First-principles data

Al8ZnNi6 [#148], Cd on the Al site (11-fold site), 1 of 16 replaced; DFT-r2SCAN; electronic DOS in a window of about ±0.4 eV centered on the Fermi energy: 0.331 states/eV per atom
RhGa4 [P-421c], (110) surface, 10.5 Å film; DFT-PBEsol (remark: doubtful: the cells may differ in a second way, such as a distortion that only some of them made, so their differences needn't come from the stated change); surface formation energy: 0.88 J/m2
IrTi3O [#63], Mn on the Ir site, 1 of 6 replaced; DFT-r2SCAN; unit-cell parameter a: 2.997 Å; lattice constant b: 10.80 Å; length of lattice vector c: 8.222 Å; ⟨d_NN⟩ (dopant site, 8-fold coordination): 2.570 Å; ΔV_atom/V_atom: -0.862 %
LiNa3H12Si8O24 [#1]; DFT-r2SCAN; highest phonon frequency at q = 0 for the cell used in the calculation: 3676 cm⁻¹; energy of mixing ΔE_mix (reference states: NaH3Si2O6 and LiH3Si2O6, both in space group Fdd2): 0.262 meV atom⁻¹
cubic strontium titanate [#221], As on the Ti site, 1 of 8 replaced; r2SCAN+D3(BJ)-ATM (remark: doubtful: the cell's symmetry or starting geometry may have kept it from a lower structure); theoretical max. energy gap near E_F: 2.494 eV; theoretical energy of the lowest unoccupied state relative to the highest occupied state: 0.000 eV; vs lab value: undoped SrTiO3 (Pm-3m): band gap = 3.2 eV (bulk)
potassium thiotellurite [#14]; DFT-r2SCAN; unit-cell parameter a: 6.399 Å; lattice constant b: 9.143 Å; length of lattice vector c: 14.65 Å; β (conventional cell): 115.2 deg; vs lab value: a = 6.36 Å (293 K, X-ray diffraction, on the paper's own axes)
BaGdAuSe3 [Cmcm]; DFT-PBEsol; largest on-site spin moment: 6.912 μB
NiPd2Pt2Fe4, (100) film, ~11 Å thick, indexed on the ordered crystal's axes, outermost Pd replaced by Ag; DFT-HSE06; magnetic moment per atom: 1.67 μB/atom
CdTlSb [#62]; DFT-r2SCAN; atomic volume: 29.5 Å³/atom; vs lab value: volume = 28.34 Å³/atom (diffraction)
Rb2VCl3F [Immm], (100) surface, 10.5 Å film; DFT-HSE06 (remark: not the ground state); nearest-neighbor distance averaged over all atoms: 2.594 Å; geometric slab thickness excluding atomic radii: 8.918 Å; minimum interatomic distance: 2.008 Å
ilmenite magnesium titanate, Na on the Ti site, 1 of 8 replaced; DFT-r2SCAN; substitutional energy: 11.29 eV
Bi2CoZr2Hf4 [#38]; r2SCAN+rVV10; electronic DOS in a window of about ±0.4 eV centered on the Fermi energy: 0.699 states/eV per atom
In6RhPt7Sc2 [#6]; DFT-r2SCAN; heat of formation: -0.74 eV per atom
Mo2WNbC2 [#4]; optB88-vdW; electronic DOS in a window of about ±0.4 eV centered on the Fermi energy: 0.506 states/eV per atom
ZnZr2Mg2 [#139]; PET-OMat-S (machine-learned potential); lowest zone-center optical phonon frequency (negative if imaginary): 92.30 cm⁻¹
SnGe5 [P3m1], neutral Ge-on-Sn antisite (site 1 of 2), 48-atom cell, Sn-rich; r2SCAN+rVV10+SOC; E_f: -0.24 eV